* ordered In0.25Ga0.75Se [Imm2, orthorhombic]: HSE06+D3(BJ) calculated max. energy gap near EF 1.562 eV, calculated electronic gap between occupied and empty levels 1.562 eV
* α-diarsenic tritelluride [C2/m, monoclinic]: DFT-LDA calculated max. energy gap near EF 0.318 eV, calculated electronic gap between occupied and empty levels 0.318 eV; vs experiment: band gap 1.0 eV (298 K)
* MgCdHg6S8 [P-42m], neutral S-on-Hg antisite (site 2 of 3), 32-atom cell: LMBJ calculated max. energy gap near EF 1.360 eV, calculated electronic gap between occupied and empty levels 1.360 eV
* zinc aluminum tin nitride Zn3Al2Sn3N8 [P-4, tetragonal]: r2SCANh calculated max. energy gap near EF 1.682 eV, calculated electronic gap between occupied and empty levels 1.682 eV
* wurtzite indium monophosphide: GLLB-SC calculated max. energy gap near EF 1.440 eV, calculated electronic gap between occupied and empty levels 1.440 eV; vs experiment: InP (P63mc): band gap 1.42 eV (nanostructure, 300 K, photoluminescence)
* Ge2 O3, sheet: hybrid DFT (HSE06) calculated max. energy gap near EF 4.961 eV, calculated electronic gap between occupied and empty levels 4.961 eV
* GaAs (gallium monoarsenide), molybdenum at the gallium position, sublattice concentration 1/16: hybrid DFT (HSE06) calculated max. energy gap near EF 0.847 eV, calculated electronic gap between occupied and empty levels 0.000 eV, total magnetization of the cell 1 μB, maximum spin magnetic moment on a single atom 0.913 μB; vs experiment: undoped GaAs (cubic, F-43m): band gap 1.42 eV (direct)
* Ca1 I1 P1 Sr1 [R3m, rhombohedral]: DFT-LDA calculated max. energy gap near EF 1.537 eV, calculated electronic gap between occupied and empty levels 1.537 eV
* HfGeO4 (hafnium germanate) [P4/nbm, tetragonal], neutral oxygen-site vacancy, calculated in a cell of 48 atoms: hybrid DFT (HSE06) calculated max. energy gap near EF 4.186 eV, calculated electronic gap between occupied and empty levels 4.186 eV
* Al1 As3 In3 Sb1 [Pmm2, orthorhombic]: r2SCANh calculated max. energy gap near EF 0.828 eV, calculated electronic gap between occupied and empty levels 0.828 eV
* yttrium scandium indium nitride YSc2In3N6 [Pmm2, orthorhombic], neutral indium-site vacancy (site 3 of 3), calculated in a cell of 24 atoms: DFT (PBEsol) calculated max. energy gap near EF 1.382 eV, calculated electronic gap between occupied and empty levels 0.000 eV
* K2 Mo1 O3 S1 [P-1, triclinic], selenium at the sulfur position, sublattice concentration 1/4: hybrid DFT (HSE06) calculated max. energy gap near EF 3.939 eV, calculated electronic gap between occupied and empty levels 3.939 eV
* tetragonal tungstia [P4/ncc, tetragonal]: B3LYP calculated max. energy gap near EF 2.604 eV, calculated electronic gap between occupied and empty levels 2.604 eV; vs experiment: WO3 (P21/c): band gap 2.6 eV (bulk)
* strontium zinc oxide SrZn2O3 [Immm, orthorhombic]: hybrid DFT (HSE06) calculated max. energy gap near EF 2.977 eV, calculated electronic gap between occupied and empty levels 2.977 eV
* wurtzite cadmium(II) telluride [P6_3mc, hexagonal], silicon at the cadmium position, sublattice concentration 1/18: HSE03 calculated max. energy gap near EF 0.849 eV, calculated electronic gap between occupied and empty levels 0.849 eV; vs experiment: CdTe (P63mc): band gap 1.47 eV (film, UV-Vis absorption)
* beryllium mercury zinc sulfide BeHgZnS3 [Imm2, orthorhombic]: DFT (r2SCAN) calculated max. energy gap near EF 1.710 eV, calculated electronic gap between occupied and empty levels 1.710 eV